Compound; Symmetry; System; measured; Functional; Remark; Result
NaCl-type InP; -; -1.5% [111] uniaxial strain; unstrained InP (zinc blende (B3), F-43m): highest zone-centre phonon 306.9 cm⁻¹ (confocal micro-Raman); HSE06; without LO-TO splitting; top zone-centre optical mode 156 cm^-1
ordered Ta2.5Nb0.5N5; Amm2; -; -; PBEsol; doubtful; "⟨ε_∞⟩ 11.40; orientationally averaged refractive index in the long-wavelength limit 3.377"
Al4TiSc; F-43m; same cell size and shape as ScHfAl4; -; PBEsol+DMFT; -; "largest lasting magnetic moment of any d shell in the paramagnetic regime 0.285 μ_B; maximum short-time (τ = 0) d-shell moment 1.685 μ_B; mass enhancement m*/m 1.187"
PtAu2; P-3m1; -; -; HISS+SOC; -; calculated bandgap 0.00 eV